DFT results

Al₄Au₃TiLa₂ [P-4m2] / r²SCAN / G-modulus 37.9 GPa / Young modulus 100 GPa / Poisson ratio 0.32 / D_calc 8.09 g/cm^3 / bulk modulus (K) 93.8 GPa / universal anisotropy 0.17
LaMgRhSn2 [P4/nmm] / r²SCAN / G-modulus 33.6 GPa / Young modulus 88.0 GPa / Poisson ratio 0.31 / D_calc 6.90 g/cm^3 / bulk modulus (K) 76.9 GPa / universal anisotropy 0.18
BiAu [P6₃/mmc] / r2SCAN+rVV10 / G-modulus 18.4 GPa / Young modulus 51.7 GPa / Poisson ratio 0.41 / D_calc 13.4 g/cm^3 / bulk modulus (K) 90.7 GPa / universal anisotropy 2.0
Zr6PdGe2 [P-62m] / r²SCAN / G-modulus 61.4 GPa / Young modulus 158 GPa / Poisson ratio 0.29 / D_calc 7.24 g/cm^3 / bulk modulus (K) 124 GPa / universal anisotropy 0.11
Ga₂IrNi₃Mn₂ [P-4m2] / r²SCAN / G-modulus 57.2 GPa / Young modulus 155 GPa / Poisson ratio 0.36 / D_calc 10.2 g/cm^3 / bulk modulus (K) 178 GPa / universal anisotropy 6.8
GaIr₂Y₂ [Immm] / r²SCAN / G-modulus 43.0 GPa / Young modulus 116 GPa / Poisson ratio 0.35 / D_calc 10.4 g/cm^3 / bulk modulus (K) 132 GPa / universal anisotropy 1.3
α-cristobalite silica / r²SCAN / G-modulus 42.6 GPa / Young modulus 65.3 GPa / Poisson ratio -0.23 / D_calc 2.32 g/cm^3 / bulk modulus (K) 14.5 GPa / universal anisotropy 1.3 [lab value: shear modulus = 39.1 GPa (α-cristobalite, 298 K, Voigt-Reuss-Hill average), Young's modulus = 65.2 GPa (single crystal, Brillouin scattering), Poisson's ratio = -0.166 (α-cristobalite, 298 K, isotropic aggregate average from single-crystal elastic constants), density = 2.26 g/cm³ (cristobalite, X-ray density, phase in fly ash sintered at 1200 C, X-ray diffraction), bulk modulus = 16.4 GPa (Hill average of Brillouin-scattering elastic constants)]
K4PbU3O12 [Im-3m] / r²SCAN / G-modulus 44.2 GPa / Young modulus 116 GPa / Poisson ratio 0.31 / D_calc 6.36 g/cm^3 / bulk modulus (K) 105 GPa / universal anisotropy 1.9
Mo₂SeS₃ [P-6m2] / r2SCAN+rVV10 / G-modulus 38.4 GPa / Young modulus 93.8 GPa / Poisson ratio 0.22 / D_calc 5.44 g/cm^3 / bulk modulus (K) 40.1 GPa / universal anisotropy 5.1
C₁₄H₂₄Cl₂N₄O₁₀ [P-1] / r2SCAN+rVV10 / G-modulus 5.9 GPa / Young modulus 16.2 GPa / Poisson ratio 0.36 / D_calc 1.63 g/cm^3 / bulk modulus (K) 17.5 GPa / universal anisotropy 7.0
RbNaSeO3 [P-3m1] / r²SCAN / G-modulus 19.4 GPa / Young modulus 49.2 GPa / Poisson ratio 0.27 / D_calc 3.90 g/cm^3 / bulk modulus (K) 35.3 GPa / universal anisotropy 1.9
Cu₃MnCa₂As₄ [P-4m2] / r²SCAN / G-modulus 35.1 GPa / Young modulus 91.9 GPa / Poisson ratio 0.31 / D_calc 5.72 g/cm^3 / bulk modulus (K) 81.1 GPa / universal anisotropy 0.25
VBa₃O₅ [I4/mcm] / r2SCAN+U / G-modulus 35.2 GPa / Young modulus 91.7 GPa / Poisson ratio 0.30 / D_calc 5.74 g/cm^3 / bulk modulus (K) 76.3 GPa / universal anisotropy 0.61
Fe₂NbV₃P₆O₂₄ [P1] / r2SCAN+U / G-modulus 54.9 GPa / Young modulus 145 GPa / Poisson ratio 0.32 / D_calc 3.45 g/cm^3 / bulk modulus (K) 135 GPa / universal anisotropy 0.16
TaPd3Zn2 [P4/mmm] / r²SCAN / G-modulus 69.3 GPa / Young modulus 184 GPa / Poisson ratio 0.33 / D_calc 11.9 g/cm^3 / bulk modulus (K) 179 GPa / universal anisotropy 1.0
VCa₂O₄ [I-42d] / r2SCAN+U / G-modulus 32.1 GPa / Young modulus 84.9 GPa / Poisson ratio 0.32 / D_calc 3.11 g/cm^3 / bulk modulus (K) 78.9 GPa / universal anisotropy 0.26
CrNi6Sn [P4/mmm] / r²SCAN / G-modulus 86.7 GPa / Young modulus 226 GPa / Poisson ratio 0.30 / D_calc 9.25 g/cm^3 / bulk modulus (K) 191 GPa / universal anisotropy 0.79
Mg2AsN3 [Cmc21] / r²SCAN / G-modulus 77.3 GPa / Young modulus 196 GPa / Poisson ratio 0.27 / D_calc 3.83 g/cm^3 / bulk modulus (K) 140 GPa / universal anisotropy 0.20
MgSnF₆ (magnesium hexafluorostannate) [Fm-3m] / r²SCAN / G-modulus 41.0 GPa / Young modulus 105 GPa / Poisson ratio 0.29 / D_calc 3.49 g/cm^3 / bulk modulus (K) 82.1 GPa / universal anisotropy 2.6
LiNbO3-type magnesium metastannate / r²SCAN / G-modulus 98.9 GPa / Young modulus 250 GPa / Poisson ratio 0.26 / D_calc 5.70 g/cm^3 / bulk modulus (K) 175 GPa / universal anisotropy 0.01
Co₄Ta₄Si₇ [I4/mmm] / r²SCAN / G-modulus 141 GPa / Young modulus 354 GPa / Poisson ratio 0.25 / D_calc 10 g/cm^3 / bulk modulus (K) 237 GPa / universal anisotropy 0.05
GaZnMg₆ [I4/mmm] / r²SCAN / G-modulus 16.5 GPa / Young modulus 44.1 GPa / Poisson ratio 0.34 / D_calc 2.87 g/cm^3 / bulk modulus (K) 44.3 GPa / universal anisotropy 5.3
Be₁₃Gd [Fm-3c] / r²SCAN / G-modulus 132 GPa / Young modulus 284 GPa / Poisson ratio 0.08 / D_calc 3.42 g/cm^3 / bulk modulus (K) 112 GPa / universal anisotropy 0.02 [lab value: density = 3.363 g/cm³ (X-ray density)]
Cr₂Mo₃V₄ [C2/m] / r²SCAN / G-modulus 72.8 GPa / Young modulus 198 GPa / Poisson ratio 0.36 / D_calc 8.11 g/cm^3 / bulk modulus (K) 237 GPa / universal anisotropy 1.3